DFT results

B2 nickel monoaluminide (Pm-3m), -0.8% [001] uniaxial strain by EAM (force field) -> volume 11.3 Å³/atom; vs experimental value: unstrained NiAl (Pm-3m): volume 11.96 Å³/atom (diffraction)
HgMg2SeTe2 (I-4m2) by GGA-PBE -> density 4.970 g/cm³, mean distance to the nearest neighbour 2.732 Å, lattice constant a 4.550 Å, lattice constant c 18.84 Å, mean distance from the Mg site to its 4 nearest neighbours 2.722 Å
FeSb (P63/mmc), spins alternating (10-10) planes by LAK -> net moment 0.00 μB/atom
Y3Sc2AlN6 (P3m1) by GGA-PBEsol -> density 5.281 g/cm³, mean distance to the nearest neighbour 2.289 Å, lattice constant a 3.268 Å, lattice constant c 15.90 Å, mean distance from the Al site to its 6 nearest neighbours 2.189 Å